First-principles data

According to r2SCAN+D3(BJ), γ-GaSe (biaxially strained by +1.2% in the (0001) plane) has a volume of 24.9 Å³ per atom. When unstrained GaSe (P63/mmc) is measured, the volume is 24.24 Å³/atom (diffraction). At the PBE level, La2YLuO6 (No. 156) (biaxially strained by -2% in the (0001) plane) shows a volume of 14.6 Å³ per atom. According to MACE-MPA-0 (machine-learned potential), RuPdGe2 (P21) (-2.4% biaxial strain in the (001) plane) has a volume of 14.6 Å³ per atom. According to PBEsol, NiCuSe2S2 (No. 10) has a volume of 16.7 Å³ per atom. At the PBE+D3(BJ) level, CdHg5S6 (No. 6) shows a volume of 26.0 Å³ per atom. According to LDA, ordered Sn0.5Ge0.5F4 (No. 12) (-1% axial strain in the [010] direction) has a volume of 11.4 Å³ per atom. According to PBEsol, Ba2SnTiO6 (No. 38) (+3% axial strain in the [010] direction) has a volume of 13.8 Å³ per atom. At the PBEsol level, Ga8P3As5 (R3m) shows a volume of 21.7 Å³ per atom. At the PBEsol level, Fe2Ni2O (Cmmm) (+1.5% uniaxial strain along [001]) shows a volume of 10.6 Å³ per atom. According to PBEsol, FeMnCdPb (No. 99) (P = 6 GPa) has a volume of 16.3 Å³ per atom. At the MACE-MPA-0 (machine-learned potential) level, Sr2HfZrO6 (P21/c) (+2.4% biaxial strain in the (001) plane) shows a volume of 14.5 Å³ per atom. According to PBEsol, L10 PdZn (No. 123) (+2% axial strain in the [100] direction) has a volume of 13.8 Å³ per atom. In experiments on unstrained PdZn (P4/mmm), the volume is 14.06 Å³/atom (diffraction).